We ran DFT (PBEsol) on the orthorhombic HfV<sub>2</sub>P(110) surface [Cmcm] (12.6 Å film) and found that its density of states within about 0.2 eV of the Fermi level is 0.744 states/eV per atom. We ran DFT (PBEsol) on Pb5SSe4 [I4/m] and found that its lattice constant a is 9.582 Å and its lattice constant c is 6.070 Å. We ran DFT (PBEsol) on tetragonal Pd<sub>8</sub>In [I4/mmm] and found that its lowest optical phonon at the zone centre (negative if imaginary) is 119.7 cm⁻¹. When a neutral v<sub>Si</sub> center in orthorhombic HfWSi [Pnma] (24-atom cell) is calculated with r2SCAN meta-GGA, the mean outward shift of the defect site's first shell of neighbours is -0.042 Å and the largest shift of a host atom is 0.083 Å. We ran PBEsol+DMFT on the tetragonal Fe<sub>2</sub>NiGa(100) surface [I4/mmm] (3.5 Å film) and found that its largest lasting moment of a d shell in the paramagnet is 2.261 μB and its largest instantaneous moment of a d shell is 2.587 μB. We ran DFT (PBEsol) on Fe substituting for V (site 1 of 3) in HfV3O8 [Pmmm] (1 in 9) and found that its density of states within about 0.4 eV of the Fermi level is 0.590 states/eV per atom, its spin polarisation near the Fermi level is 55.36 %, its net spin moment of the cell is 10.92 μB and its largest spin moment on one atom is 3.585 μB. We ran r2SCAN meta-GGA on a neutral v<sub>Ca</sub> center (site 1 of 2) in rhombohedral Ca<sub>4</sub>MgSe<sub>5</sub> [R-3m] (30-atom cell, from the pure elements) and found that its formation energy is 7.30 eV. When Zn substituting for Al in SrNi3Al2 [P6/mmm] (1 in 12) is calculated with r2SCAN meta-GGA, the lattice constant a is 5.391 Å, the lattice constant c is 3.749 Å, the mean distance from the doped site to its 6 nearest neighbours is 2.450 Å and the change in volume per atom is -0.189 %. When hexagonal Sr<sub>3</sub>RhIn<sub>3</sub>Sn<sub>2</sub> [P-62m] is calculated with TM, the density of states within about 0.2 eV of the Fermi level is 0.660 states/eV per atom. We ran HSE06 hybrid DFT on orthorhombic Ta<sub>2</sub>Pd [Fmmm] and found that its density of states within about 0.4 eV of the Fermi level is 0.648 states/eV per atom. When a P<sub>As</sub> center in rhombohedral CaTaAs<sub>2</sub> [R-3m] (1 in 14) is calculated with HSE06 hybrid DFT, the density of states within about 0.4 eV of the Fermi level is 0.351 states/eV per atom. When the cubic Ta<sub>4</sub>InSe<sub>4</sub>S<sub>4</sub>(001) surface [F-43m] (10.4 Å film) is calculated with r2SCAN meta-GGA, the surface energy is 0.29 J/m2. When the hexagonal Ti<sub>4</sub>C<sub>2</sub>GeSn(11-20) surface [P-6m2] (4.7 Å film) is calculated with HSE06 hybrid DFT (remark: doubtful: it includes the strain energy of another functional's geometry), the surface energy is 2.30 J/m2. When trigonal Li<sub>9</sub>MgCo<sub>2</sub>O<sub>3</sub> [P-3m1] is calculated with PET-OMat-S (machine-learned potential), the volume is 12.7 Å³/atom. When a neutral S<sub>Te</sub> center (next to 4 Cd) in monoclinic Cd<sub>3</sub>Zn<sub>2</sub>S<sub>2</sub>Te<sub>3</sub> [Cm] (30-atom cell) is calculated with r2SCAN meta-GGA, the mean outward shift of the defect site's first shell of neighbours is -0.241 Å and the largest shift of a host atom is 0.485 Å. When the tetragonal Pd<sub>3</sub>Au(100) surface [I4/mmm] (3.9 Å film) is calculated with DFT-LDA, the work function is 5.68 eV. When the tetragonal ThAu<sub>2</sub>Si<sub>2</sub>(100) surface [I4/mmm] (6.5 Å film) is calculated with HSE06 hybrid DFT, the work function is 4.44 eV. When monoclinic CdAl<sub>4</sub>Sb<sub>2</sub>As<sub>2</sub>Se [Pm] is calculated with HSE06 hybrid DFT, the calculated band gap is 1.39 eV. We ran PET-OMat-S+D3(BJ) (machine-learned potential) on a neutral Zn<sub>S</sub> center in trigonal ordered ZnS<sub>0.25</sub>Se<sub>0.75</sub> [P3m1] (32-atom cell, from the pure elements) and found that its formation energy is 4.57 eV. We ran TPSS on monoclinic V<sub>3</sub>S<sub>4</sub> [C2/m] and found that its net magnetic moment is 0.28 μB/atom. When a Cl<sub>Te</sub> center in hexagonal KAuTe [P6<sub>3</sub>/mmc] (1 in 8) is calculated with r2SCAN+D4, the calculated gap between filled and empty levels is 0.000 eV. When a vanadium atom occupying a Hf lattice site in tetragonal HfO<sub>2</sub> [P4<sub>2</sub>/nmc] (6.25% V) is calculated with DFT (PBEsol), the net spin moment of the cell is 1 μB and the largest spin moment on one atom is 0.781 μB. When the orthorhombic SrIrO<sub>3</sub>(100) surface (8.4 Å film) is calculated with DFT (PBEsol) (remark: doubtful: the cells may differ in a second way, such as a distortion that only some of them made, so their differences needn't come from the stated change), the work function is 4.50 eV. When SrIrO3 (orthorhombic perovskite, Pnma) is measured, the work function is 5.3 eV (film, XPS secondary electron cut-off). When the orthorhombic MgCd<sub>2</sub>Hg<sub>2</sub>S<sub>5</sub>(100) surface [Imm2] (8.2 Å film) is calculated with r2SCAN meta-GGA, the ionization energy is 6.04 eV.